Computed values

Crystal, Symmetry, Theory, Remark, Electron mean free path due to electron-phonon scattering at room temperature [nm], Phonon contribution to the electrical resistivity at room temperature [μΩ cm], expt.
monoclinic Fe₈Co₂Ga, C2/m, "phonons alone in PBEsol, with the spins held in order, at 300 K", -, 15.4, 12.39, -
hexagonal MnCo₆As₄, P6̄m2, "phonons alone in PBEsol, with the spins held in order, at 300 K", -, 5.9, 64.01, -
tetragonal Mn₆AlSi, P4/mmm, "phonons alone in PBEsol, with the spins held in order, at 300 K", relaxed again to a volume 9% smaller than its try's, 3.5, 46.27, -
Fe4Ge, I4/m, "phonons alone in PBEsol, with the spins held in order, at 300 K", -, 8.6, 17.57, -
orthorhombic Fe₅B₆, Cmmm, "phonons alone in PBEsol, with the spins held in order, at 300 K", -, 3.1, 45.76, -
CoPd5, Cmmm, "phonons alone in PBEsol, with the spins held in order, at 300 K", -, 35.8, 5.00, -
Sc2Fe3Ga4, Fmmm, "phonons alone in PBEsol, with the spins held in order, at 300 K", -, 4.6, 41.45, -
tau-boride Ti₂Co₂₁B₆, -, "phonons alone in PBEsol, with the spins held in order, at 300 K", -, 8.2, 31.75, -
Mn3Si, Fm-3m, "phonons alone in PBEsol, with the spins held in order, at 300 K", -, 10.1, 40.12, "resistivity 160 μΩ cm (single crystal, 300 K, four-probe)"
rhombohedral Fe₆Co, R3̄m, "phonons alone in PBEsol, with the spins held in order, at 300 K", -, 13.9, 7.06, -
orthorhombic MnRhBi₃, Cmmm, "phonons alone in PBEsol, with the spins held in order, at 300 K", -, 4.5, 95.87, -
L10 MnPd, -, "phonons alone in PBEsol, with the spins held in order, at 300 K", -, 43.1, 12.21, -